DFT results

Cs3MgH4F (I4/mcm) / r²SCAN / heat of formation -0.89 eV/atom
FePS (P21/c) / r²SCAN / heat of formation -0.40 eV/atom
Cl2CsGaS (No. 71) / r²SCAN / heat of formation -1.57 eV/atom
BaRh4Sn6 (No. 187) / r²SCAN / heat of formation -0.50 eV/atom
GePtTe3 (No. 160) / optB86b-vdW / heat of formation -0.25 eV/atom
Li2CaC6P (P3m1) / r²SCAN+rVV10 / heat of formation -0.35 eV/atom
β-NaFeO2-type InLiSe2 / r²SCAN+rVV10 / heat of formation -1.03 eV/atom
AlBr6Hg2Na (No. 1) / r²SCAN+rVV10 / heat of formation -1.04 eV/atom
BiCdO2I (Cmcm) / r²SCAN+D4 / heat of formation -1.16 eV/atom
AuCHf2 (No. 194) / r²SCAN / heat of formation -0.78 eV/atom
HfIn2SiTe (No. 129) / r²SCAN+rVV10 / heat of formation -0.45 eV/atom
scheelite-type CaO4W / r²SCAN / heat of formation -2.88 eV/atom; vs observed: formation enthalpy = -1645 kJ/mol (298 K, Barin's thermochemical tables)
N3S2Ti5 (No. 166) / r²SCAN / heat of formation -1.76 eV/atom
CuO3Sr2 (No. 71) / rev-vdW-DF2 / heat of formation -2.27 eV/atom
Ag2Ba2O (No. 72) / HSE / heat of formation -1.07 eV/atom
Mo6NaS6Se2 (No. 148) / r²SCAN / heat of formation -0.82 eV/atom
LiNiSnY (No. 216) / r²SCAN+rVV10 / heat of formation -0.62 eV/atom
BaBr4Li2 (No. 121) / r²SCAN+rVV10 / heat of formation -1.96 eV/atom
K3AlF6 (Fm-3m) / r²SCAN+rVV10 / heat of formation -3.46 eV/atom; vs observed: K3AlF6 (I41/a): formation enthalpy = -3326.3 kJ/mol, or -3.4475 eV/atom (298 K)
Ga2LaRh3 (No. 191) / GGA-PBE / heat of formation -0.80 eV/atom
GaMo2NbSc (No. 129) / r²SCAN / heat of formation -0.20 eV/atom
PClF2 (P21/m) / r²SCAN+rVV10 / heat of formation -1.94 eV/atom
GeOsS (No. 31) / GGA-PBEsol / heat of formation -0.33 eV/atom
ordered Sr0.5Ca0.5PtP (No. 164) / r²SCAN+rVV10 / heat of formation -1.23 eV/atom